{"compound": "Zr2RuIn", "space_group": "P4/mmm, tetragonal", "method": "r2SCAN", "wavenumber of the lowest-lying optical phonon at the Brillouin zone centre (negative if imaginary) [1/cm]": 76.97}
{"compound": "Cu2GaBS4", "space_group": "I-4", "method": "PBEsol", "wavenumber of the lowest-lying optical phonon at the Brillouin zone centre (negative if imaginary) [1/cm]": 88.62, "mean electronic dielectric constant ε∞": 8.588, "isotropically averaged refractive index n(λ → ∞)": 2.931, "extraordinary minus ordinary refractive index": 0.000}
{"compound": "TaWSe2Te2", "space_group": "P3m1, trigonal", "system": "biaxially strained by +1% in the (0001) plane", "method": "r²SCAN+rVV10", "strain component in the direction normal to (0001) [%]": -0.412}
{"compound": "Cd2MnS3", "space_group": "P6_3mc, hexagonal", "method": "SOGGA", "remark": "not the ground state", "ΔEf [eV/atom]": -0.50}
{"compound": "Rb4HCl2Br", "space_group": "P2/m", "system": "+0.5% uniaxial strain along [100]", "method": "GW (G0W0@HSE06)", "calculated smallest direct gap [eV]": 6.526}
{"compound": "Fe2CoGe", "space_group": "P4/mmm, tetragonal", "system": "ε_biax = +1% in the (100) plane, all other strains zero", "measured": "unstrained Fe2CoGe (F-43m): saturation moment per atom 1.35 μB (polycrystal, 5 K, SQUID magnetometry at 5 T)", "method": "HISS", "net magnetic moment μ [μB per atom]": 2.01}
{"compound": "TiPd2", "space_group": "I4/mmm", "system": "+1% uniaxial strain along [100]", "method": "EAM (force field)", "wavenumber of the lowest-lying optical phonon at the Brillouin zone centre (negative if imaginary) [1/cm]": 156.2}
{"compound": "BaInGeH", "space_group": "P3m1, trigonal", "method": "r2SCAN", "me* [m0]": 0.05}
{"compound": "BaIn2Ga2", "space_group": "I4/mmm, tetragonal", "method": "PET-OMat-S (machine-learned potential)", "elastic stiffness constant C44 [GPa]": 25.63, "ν (Hill average)": 0.278, "polycrystalline P-wave velocity [km/s]": 3.279, "polycrystalline transverse sound velocity [km/s]": 1.818, "elastic Debye temperature θD [K]": 201.1}
{"compound": "YScO3", "space_group": "R32, rhombohedral", "method": "r2SCAN", "atomic volume [Å^3/atom]": 13.1}
{"compound": "In2AlAs3", "space_group": "Imm2", "method": "PET-OMAD-S (machine-learned potential)", "direction-averaged lattice contribution to the thermal conductivity at room temperature [W m⁻¹ K⁻¹]": 12.96, "lattice thermal conductivity (κxx + κyy + κzz)/3 at room temperature with one isotope per element [W m⁻¹ K⁻¹]": 12.98}
{"compound": "Cs2HgSe2", "space_group": "I4/mmm, tetragonal", "method": "SOGGA11", "remark": "doubtful: it includes the strain energy of another functional's geometry", "ΔEf [eV/atom]": -0.75}
{"compound": "RuCu", "space_group": "P4/nmm, tetragonal", "method": "optB86b-vdW", "atomic volume [Å^3/atom]": 12.8}
{"compound": "Lu4O4H3F", "space_group": "Pm, monoclinic", "method": "HSE06", "ΔEf [eV/atom]": -2.74}
{"compound": "FeCd2Ag", "space_group": "P4/mmm, tetragonal", "system": "biaxially strained by +3% in the (001) plane", "method": "PBEsol", "strain component in the direction normal to (001) [%]": -4.697}
{"compound": "Ca2MgGa3", "space_group": "R-3m", "method": "PET-MAD-S 1.6 (machine-learned potential)", "Hill-averaged shear modulus GH [GPa]": 30.19, "Hill Young's modulus EH [GPa]": 73.76, "elastic stiffness constant C11 [GPa]": 81.93, "elastic stiffness constant C12 [GPa]": 28.51, "elastic stiffness constant C13 [GPa]": 16.38, "elastic stiffness constant C33 [GPa]": 112.1}
{"compound": "WPt3In2", "space_group": "P4/mmm, tetragonal", "method": "HSE06", "calculated electronic band gap [eV]": 0.00}
{"compound": "MgTi5", "space_group": "P-6m2, hexagonal", "system": "at 5 gigapascals", "method": "optB88-vdW", "atomic volume [Å^3/atom]": 16.9}
{"compound": "ordered Ta1.5Nb0.5WAg", "space_group": "Pmm2, orthorhombic", "method": "r2SCAN", "density of states within about 0.2 eV of the Fermi energy [states/eV per atom]": 0.839}
{"compound": "Cd6S2Se3Te", "space_group": "P3m1, trigonal", "method": "PET-OMat-S (machine-learned potential)", "Hill-averaged shear modulus GH [GPa]": 14.97, "Hill Young's modulus EH [GPa]": 40.42, "elastic stiffness constant C11 [GPa]": 66.42, "elastic stiffness constant C12 [GPa]": 36.82, "elastic stiffness constant C13 [GPa]": 30.91, "elastic stiffness constant C33 [GPa]": 74.86}
{"compound": "NaBC", "space_group": "P-6m2, hexagonal", "method": "HSE06", "calculated electronic band gap [eV]": 0.98}
{"compound": "Pb2SnS3", "space_group": "Imm2, orthorhombic", "method": "PET-OMAD-S (machine-learned potential)", "atomic volume [Å^3/atom]": 25.1}
{"compound": "La2AgSn3", "space_group": "Cm, monoclinic", "method": "AM05", "remark": "doubtful: it includes the strain energy of another functional's geometry", "ΔEf [eV/atom]": -0.64}
{"compound": "AgAl6", "space_group": "C2/m", "method": "BEEF-vdW", "density of states within about 0.2 eV of the Fermi energy [states/eV per atom]": 0.399}
{"compound": "GaAlN2", "space_group": "Pmc21", "system": "-3% biaxial strain in the (001) plane, other dimensions held", "method": "DD-RSH-CAM", "calculated electronic band gap [eV]": 5.44}
{"compound": "GeInSbSe", "space_group": "P3m1, trigonal", "system": "fixed GeGaSbSe cell", "method": "r²SCAN+D3(BJ)", "wavenumber of the lowest-lying optical phonon at the Brillouin zone centre (negative if imaginary) [1/cm]": 40.30}
{"compound": "W3Pt6CoCu2", "space_group": "Cmmm, orthorhombic", "method": "SevenNet-l3i5 (machine-learned potential)", "polycrystalline transverse sound velocity [km/s]": 2.232, "elastic Debye temperature θD [K]": 304.9}
{"compound": "BClBrI", "space_group": "P2_1/m, monoclinic", "system": "at 1 gigapascals", "method": "PET-OMat-S+D3(BJ) (machine-learned potential)", "remark": "without LO-TO splitting", "top zone-centre optical mode [1/cm]": 874}
{"compound": "NaYSeTe", "space_group": "I2_12_12_1, orthorhombic", "system": "biaxially strained by -0.8% in the (001) plane", "method": "r2SCAN", "ΔE vs. the undeformed cell [meV atom⁻¹]": 0.522, "mean in-plane stress σ∥ (positive = tensile) [GPa]": -0.286}
{"compound": "Sr2PdPt", "space_group": "R3m, rhombohedral", "method": "HSE06", "density of states within about 0.2 eV of the Fermi energy [states/eV per atom]": 0.600, "mean magnitude of the group velocity on the Fermi surface [10⁵ m/s]": 2.792, "Hill-averaged shear modulus GH [GPa]": 9.12, "Hill Young's modulus EH [GPa]": 24.42, "elastic stiffness constant C11 [GPa]": 65.00, "elastic stiffness constant C12 [GPa]": 39.37}
{"compound": "H2InIBr4", "space_group": "P1, triclinic", "method": "rVV10", "me* [m0]": 0.50}
{"compound": "rock-salt LiBr", "space_group": "Fm-3m, cubic", "measured": "shear modulus 14.7 GPa (rock salt, 300 K, Hill average of single-crystal elastic constants, ultrasonic pulse), Young's modulus 37.67 GPa (NaCl structure, polycrystal, 298 K, Voigt-Reuss-Hill average of single-crystal constants, from single-crystal elastic constants), C11 39.4 GPa (300 K), C12 18.8 GPa (single crystal, 298 K), C44 19.02 GPa (B1, single crystal, 298 K, adiabatic)", "method": "LDA", "Hill-averaged shear modulus GH [GPa]": 22.01, "Hill Young's modulus EH [GPa]": 54.16, "elastic stiffness constant C11 [GPa]": 62.58, "elastic stiffness constant C12 [GPa]": 18.95, "elastic stiffness constant C44 [GPa]": 22.14, "largest normal-mode wavenumber at the simulation cell's Brillouin-zone center [1/cm]": 223.6}